Calculated properties

Compound; Space group; System; Theory; Volume [Å³/atom]; lab value
Sn₂FeNbO₆; P4/mmm; -; LDA; 11.8; -
GeBiInS₄; I4̄m2; at 2 GPa; PBE; 23.1; -
alpha-cesium lead triiodide; -; -; PBE; 52.8; CsPbI3 (Pnma): volume 47.46 Å³/atom (295 K, diffraction)
Ag₂In₂PF; P4mm; at 10 GPa; r2SCAN; 17.3; -
ordered In₀.₅Ga₀.₅N; P3m1; -; PBEsol; 13.4; -
Al₂NP; P3m1; -; r2SCAN; 14.9; -
ordered Sn₀.₂₅Si₀.₇₅O₂; C2; at 9 GPa; MACE-MPA-0 (machine-learned potential); 12.0; -
AuPbAlAs₂; Pmmm; -; PET-OMat-S (machine-learned potential); 28.2; -